- rock-salt TaC (space group Fm-3m), (110) surface, 6.3 Å film: optB88-vdW D(E) averaged from about 0.2 eV below to about 0.2 eV above EF 0.416 states/eV per atom
- trigonal ordered Hf₀.₅Ti₀.₅S₂ (space group No. 164), point defect Nb_Ti, sublattice concentration 1/4: PBEsol computed E_LUMO − E_HOMO 0.000 eV
- CoSi₂ (cobalt disilicide), (110)-cut slab, ~8 Å thick: PBEsol D(E) averaged from about 0.2 eV below to about 0.2 eV above EF 0.656 states/eV per atom
- 2H-CuAlO2 (space group P63/mmc): HSE06 computed E_gap 3.28 eV
- cubic CsBi₂ (space group No. 227), point defect Sb_Bi, sublattice concentration 1/16: PBEsol unit cell dimension a 9.599 Å, avg. dopant–NN distance (6 neighbors) 3.365 Å, atomic volume change ΔΩ/Ω0 -0.609 %
- hexagonal CdS (cadmium monosulfide) (space group No. 186): PBE unit cell dimension a 4.186 Å, unit-cell edge length c 13.65 Å, density 4.634 g/cm^3, mean distance to the closest neighbouring atom 2.561 Å, minimum interatomic distance 2.560 Å [expt.: CdS (hexagonal, P63mc): density = 4.8 g/cm³]
- GeSi6C6Sn (space group Cm): r²SCAN D(E) averaged from about 0.4 eV below to about 0.4 eV above EF 0.103 states/eV per atom
- monoclinic MgZn₂O₃ (space group No. 8), neutral point defect V_O (site 2 of 6), 36-atom supercell: PBE computed widest band gap in the vicinity of the Fermi level 1.771 eV, computed E_LUMO − E_HOMO 1.771 eV [expt.: MgZn2O3 (alloy, P63mc): band gap = 3.99 eV (film, optical transmission)]
- monoclinic Ta₅VC₆ (space group No. 12): LDA formation energy -0.64 eV atom⁻¹
- trigonal ScGe₂InTe₅ (space group No. 156), point defect Sb_Te (site 1 of 5), 20% Sb doping: rev-vdW-DF2 unit cell dimension a 4.150 Å, unit-cell edge length c 17.39 Å, avg. dopant–NN distance (3 neighbors) 2.713 Å, atomic volume change ΔΩ/Ω0 -1.107 %
- rhombohedral VCo₂Ni (space group No. 166): PBEsol formation energy -0.24 eV atom⁻¹
- ferroelectric LiTaO3 (space group R3c): PBEsol computed E_gap 3.80 eV [expt.: band gap = 4.7 eV]
- CdSb (space group Pbca): MACE-MPA-0+D3(BJ) (machine-learned potential) formation energy 0.00 eV atom⁻¹ [expt.: formation enthalpy = -14.4 kJ/mol (298 K)]
- Ni2SeTe (space group P4mm), sheet, 1 layer: r²SCAN (remark: doubtful) work function φ 5.20 eV
- rhombohedral BiGaO₃ (space group No. 161), point defect N_O, 16.7% N doping: WC total magnetization of the cell 0.997 μ_B, maximum atom-resolved spin moment 0.452 μ_B
- Hf2S3Se (space group Cm), sheet, 1 layer: rVV10 mh* (harmonic average over directions) 0.219 mₑ
- InCu3O2 (space group R-3m), (0001) surface, 6.5 Å film: PBE+U computed min. direct gap 1.420 eV
- (010)-oriented orthorhombic ordered Sc₀.₆In₀.₂Al₀.₂N surface (space group No. 44), thickness t = 6.7 Å: r²SCAN surface formation energy 1.16 J m⁻²
- gamma-CuI (space group F-43m), neutral Cu vacancy, 32-atom cell: r²SCAN average outward displacement of the defect's nearest neighbors -0.039 Å, largest displacement of a host atom 0.055 Å
- α-sodium iridate: PBE volume 11.7 Å³/atom
- monoclinic PbCd₅Se₅Te (space group No. 8): HSE06@PBE computed E_gap 1.74 eV
- Na2CdPb (space group F-43m): r²SCAN D(E) averaged from about 0.4 eV below to about 0.4 eV above EF 0.142 states/eV per atom
- orthorhombic MoB₄ (molybdenum tetraboride) (space group No. 71), (110) surface, thickness t = 10.2 Å: PET-OMat-S (machine-learned potential) surface formation energy 1.86 J m⁻²
- rhombohedral Al₃NO₃ (space group No. 166), neutral point defect V_Al (next to 1 N and 3 O), 28-atom supercell: PBEsol total magnetization of the cell 3 μ_B
- monoclinic ordered CoGe₀.₅Si₀.₅ (space group No. 4): SevenNet-0 (machine-learned potential) volume 11.7 Å³/atom
- Al2B3As5 (space group Cm): PBEsol density 4.507 g/cm^3, mean distance to the closest neighbouring atom 2.152 Å, unit cell dimension a 12.16 Å, b-axis lattice constant 3.590 Å, unit-cell edge length c 8.903 Å, conventional-cell β 119.1 degrees
- monoclinic BaN₂ (barium diazenide) (space group No. 15), point defect Zr_Ba, 12.5% Zr doping: LAK D(E) averaged from about 0.4 eV below to about 0.4 eV above EF 0.524 states/eV per atom
- rhombohedral ordered GaAl₀.₇₅In₀.₂₅O₃ (space group No. 146): PBE formation energy -2.16 eV atom⁻¹
- InS (space group P-6m2), sheet, 2 layers: HSE06+D3(BJ) computed min. direct gap 2.307 eV [expt.: bulk InS (orthorhombic, Pnnm): smallest direct gap = 2.58 eV (single crystal, 10 K, optical absorption)]
- triclinic ordered CuInS₀.₅TeSe₀.₅ (space group No. 1): PBE volume 27.1 Å³/atom
- orthorhombic ordered GaP₀.₂₅Sb₀.₇₅ (space group No. 38), neutral point defect Pᵢ, 32-atom supercell: LAK computed widest band gap in the vicinity of the Fermi level 0.325 eV, computed E_LUMO − E_HOMO 0.000 eV
- TaSn3Se8 (space group C2/m), sheet, 1 layer: r2SCAN+rVV10 (remark: doubtful) D(E) averaged from about 0.2 eV below to about 0.2 eV above EF 0.231 states/eV per atom